Simulation summary

According to AMSET without the carriers' screening of phonons (r2SCAN's bands fitted to HSE06's, with spin-orbit coupling), CdMgTeSe (No. 160) has a fraction of hole scattering due to polar phonons in the pure crystal at 600 K of 94 %, an AMSET peak σS² along the most favorable axis divided by σS² along the least favorable axis at equal p-type doping and 600 K of 96.6, a (S²σ)_max for hole doping along the highest-PF axis (AMSET, T = 600 K) of 9.1 μW/(cm K²), an electrical conductivity σ computed with AMSET for 10¹⁹ cm⁻³ hole doping at 600 K of 36 S/cm and an AMSET carrier mobility at a p-type doping level of 10¹⁹ cm⁻³ and T = 600 K of 22 cm² V⁻¹ s⁻¹.
As measured, Cd3Mg (P63/mmc) has a shear modulus of 11 GPa (Voigt average from measured stiffnesses). According to LDA, Cd3Mg (No. 194) has a shear modulus μ of 17 GPa and a Young's modulus of 48 GPa.
At the HSE06 level, TaAlCaO5 (No. 15) shows a ΔEf of -3.16 eV/atom.
At the perturbation theory (r2SCAN) level, CdMgTeS (No. 160) shows a high-frequency dielectric constant used as input to AMSET of 5.5.
According to r2SCAN, Ga9Ni2K (No. 189) has an average volume per atom of 17.5 A^3/atom.
As measured, Bi2Te3 (R-3m) has a volume of 33.87 Å³/atom (diffraction). At the r2SCAN+rVV10 level, rhombohedral Bi2Te3 (R-3m) shows an average volume per atom of 35.1 A^3/atom.
At the r2SCANh level, Y2NS (No. 166) shows a magnetic moment of 0.00 Bohr magnetons per atom.
According to r2SCAN+U, Ti2AlO5 (No. 63) has a lowest zone-centre optical mode frequency of -667 cm-1.
According to r2SCAN, PdWTi2 (No. 123) has a ΔEf of -0.35 eV/atom.
At the r2SCAN level, the (132) facet of AlCo6Mn5 (No. 65) shows an electron work function of 4.45 eV.
According to r2SCAN+rVV10, BaYAgSe3 (Cmcm) has a density ρ of 5.92 g/cm³, an E_compound − E_competing phases of -22 meV per atom and a crystal binding energy relative to isolated atoms of 4.79 eV/atom.
At the r2SCAN level, SnN2 (No. 205) shows a density ρ of 7.40 g/cm³, an E_compound − E_competing phases of 358 meV per atom and a crystal binding energy relative to isolated atoms of 3.93 eV/atom.
At the r2SCAN+rVV10 level, the (211) facet of In4Hg2Rb (No. 139) (remark: perhaps lowered by a distortion) shows a surface energy γ of 0.32 J/m2.
At the PBEsol level, Sr5Li6 (No. 65) shows a ΔEf of 0.04 eV/atom.
At the r2SCAN level, LaSrSi4 (No. 119) shows a r2SCAN electron-phonon resistivity at 300 K in the lowest-resistivity direction of 21.94 μΩ-cm, a resistivity ratio of the least conductive to the most conductive direction at the r2SCAN level of 2.89, a r2SCAN electron-phonon resistivity at 77 K in the Ziman approximation of 3.61 μΩ-cm, a temperature coefficient of the phonon-limited resistivity at 300 K in r2SCAN of 0.381 % per K, a Drude momentum relaxation time at T = 300 K calculated with r²SCAN of 10.5 fs and a Drude plasma frequency calculated with r2SCAN of 4.07 eV.
According to r2SCANh, GaNd3O6 (No. 36) has a density ρ of 6.68 g/cm³ and an E_compound − E_competing phases of -20 meV per atom.
According to vdW-DF-cx, As3Te2S (No. 164) has a ΔEf of -0.04 eV/atom.
At the r2SCAN level, PtLa2Si2 (No. 12) shows a shear modulus μ of 35 GPa and a Young's modulus of 92 GPa.
According to phonons alone in r2SCAN, at 300 K, Nb5TiC5 (No. 12) has a r2SCAN electron mean free path at 300 K, including any spin-orbit correction of 5.0 nm and an intrinsic (phonon-limited) resistivity ρ at 300 K of 38.67 μΩ-cm.
According to r2SCAN with independent particles and HSE06's gap, stannite GaZn2CuSe4 (No. 121) (gap: HSE06, wavelength: 589, thickness: 500) has a difference in optical absorption threshold between polarizations of 0.07 eV, a linear absorption coefficient at a wavelength of 589 nm of 3.42 per μm, a theoretical maximum solar cell efficiency for a film 500 nm thick of 24.3 % and an electronic contribution to the relative permittivity at the independent-particle level of 6.86.
According to Boltzmann equation in PET-MAD, on a structure that the potential relaxed and DFT didn't, MgSnP2 (I-42d) (temperature: 300) has an isotropic average of the lattice thermal conductivity κl at 300 K from MLP-based BTE calculations of 16.28 W/m-K, a phonon thermal conductivity in the direction of highest conductivity at 300 K from Boltzmann transport calculations with an ML potential of 17.03 W/m-K, a LTC in the most thermally resistive direction at 300 K from the phonon Boltzmann equation with MLIP force constants of 15.91 W/m-K, a lattice thermal conductivity anisotropy ratio κ_max/κ_min at 300 K (BTE, machine-learned potential) of 1.07, an average lattice thermal conductivity without isotope scattering at 300 K from the Boltzmann transport equation with a machine-learned interatomic potential of 17.11 W/m-K and a mean relative phonon linewidth at 300 K (BTE, machine-learning potential) of 0.74 %.
According to r2SCAN, BTGS (Ba3Ga3TaSi2O14) (No. 150) has a density ρ of 5.47 g/cm³, an E_compound − E_competing phases of -23 meV per atom and a crystal binding energy relative to isolated atoms of 6.00 eV/atom.
At the HSE06 level, Ag2BeSnSe4 (I-42m) shows an assured m*_DOS,h (HSE06) of 0.42 mₑ.
According to AMSET without the carriers' screening of phonons (r2SCAN's bands fitted to HSE06's, with spin-orbit coupling), half-Heusler NiScSb has an AMSET hole drift mobility at T = 600 K of 150 cm² V⁻¹ s⁻¹, a (S²σ)_max for hole doping (AMSET, T = 600 K) of 59.0 μW/(cm K²), a thermoelectric power from AMSET for 10¹⁹ holes/cm³ at 600 K of 320 μV K⁻¹, a figure of merit zT at 600 K and optimal hole doping, using an assumed value of κl of 1.32, a hole mobility μh at 600 K along the second-highest-mobility axis (AMSET) of 150 cm² V⁻¹ s⁻¹ and an inverse hole lifetime due to polar phonons in the impurity-free crystal at 600 K of 27.3 per ps.